| compound | space group | method | atomic volume [A^3/atom] | measured |
|---|---|---|---|---|
| CsZnCl3 | Amm2 | r2SCAN+rVV10 | 27.8 | - |
| tetragonal CsPbBr3 | P4/mbm, #127 | r2SCAN+rVV10 | 39.5 | CsPbBr3 (Pnma): volume = 39.66 Å³/atom (293 K, diffraction) |
| hexagonal NaPd3Tl6 | P6/mmm, #191 | r2SCAN | 23.9 | - |
| tetragonal RbLi2F3 | I4/mmm, #139 | r2SCAN | 12.1 | - |
| monoclinic Lu2WMoN6 | Pc, #7 | r2SCAN+rVV10 | 11.6 | - |
| hexagonal Ni3Pd3Si2P | P-62m, #189 | r2SCAN | 12.4 | - |
| demicheleite-(Br) (BiSBr) | Pnma, #62 | r2SCAN+rVV10 | 27.4 | volume = 26.00 Å³/atom (diffraction) |
| cubic SrTiO3 | Pm-3m, #221 | r2SCAN | 11.9 | volume = 11.85 Å³/atom (diffraction) |